Calculated properties

1. ordered In<sub>0.25</sub>Al<sub>0.75</sub>P<sub>0.25</sub>Sb<sub>0.75</sub> (Pmm2): r²SCAN calculated VBM–CBM gap 0.87 eV
2. LaHf2Cd3In6 (C2/m): SOGGA calculated VBM–CBM gap 0.00 eV
3. InB<sub>3</sub>N<sub>3</sub>As (P3m1): HSEsol calculated VBM–CBM gap 0.00 eV
4. ordered Mg<sub>0.5</sub>Cd<sub>0.25</sub>Zn<sub>0.25</sub>O (P-4m2): GW (G0W0 from r²SCAN) calculated VBM–CBM gap 3.24 eV
5. NaAg<sub>2</sub>BiBr<sub>6</sub> (R3): evGW@r²SCAN calculated VBM–CBM gap 4.40 eV
6. Sc<sub>2</sub>Se<sub>3</sub> (P-3m1): r²SCANh calculated VBM–CBM gap 2.01 eV; vs experiment: Sc2Se3 (Fddd): band gap 2.13 eV
7. Au2CdPbS2Se2 (Fmm2), on the lattice of Ag2CdPbS2Se2: r²SCAN+D3(BJ) calculated VBM–CBM gap 0.00 eV
8. Ta2VMo3 (P4/mmm): HSE calculated VBM–CBM gap 0.00 eV
9. V<sub>6</sub>Pd<sub>2</sub>CuAu (Amm2), uniaxially strained by -3% along [001], zero transverse strain: HSE calculated VBM–CBM gap 0.00 eV
10. MgScPt (Cmcm): rev-vdW-DF2 calculated VBM–CBM gap 0.00 eV
11. Mg<sub>4</sub>Hg<sub>2</sub>Te<sub>3</sub>S<sub>3</sub> (P1): HSE calculated VBM–CBM gap 1.92 eV
12. BaTi2P2 (I4/mmm): AM05 calculated VBM–CBM gap 0.00 eV
13. ordered ZnS<sub>0.5</sub>Se<sub>0.5</sub> (P3m1), (0001) biaxial strain, ε = -0.5%: DD-RSH-CAM calculated VBM–CBM gap 3.14 eV
14. Y<sub>2</sub>CoPtB (P4/mmm), (110) biaxial strain, ε = +3%: GGA-PBEsol calculated VBM–CBM gap 0.00 eV
15. AlSnS2 (R-3m): DFT-LDA calculated VBM–CBM gap 0.00 eV
16. In<sub>4</sub>NSb<sub>3</sub> (R3m): DFT-LDA calculated VBM–CBM gap 0.00 eV
17. TeOSe (P2<sub>1</sub>/m): LDA (VWN) calculated VBM–CBM gap 1.16 eV
18. WMoS4 (Cm): HSE06+D3(BJ) calculated VBM–CBM gap 1.27 eV; vs experiment: WMoS4 (alloy, P63/mmc): band gap 1.4 eV (photoluminescence at ambient conditions)
19. ScHBrI (R3m): B3LYP calculated VBM–CBM gap 3.51 eV
20. Mg<sub>2</sub>SiTeSe<sub>3</sub> (Cm): HLE16 calculated VBM–CBM gap 2.91 eV
21. Ca<sub>2</sub>AlF<sub>8</sub> (C2/m), applied [100]–[010] shear of +4.5%: HSE calculated VBM–CBM gap 0.00 eV
22. Ti3TaMoAl (I4/mmm): r²SCAN+rVV10 calculated VBM–CBM gap 0.00 eV
23. GePb<sub>2</sub>Te<sub>3</sub> (P-3m1): r²SCAN0 calculated VBM–CBM gap 1.69 eV
24. ordered Hg<sub>0.4</sub>Zn<sub>0.6</sub>S<sub>0.4</sub>Te<sub>0.6</sub> (Imm2), uniaxially strained by -2% along [100]: r²SCAN calculated VBM–CBM gap 0.15 eV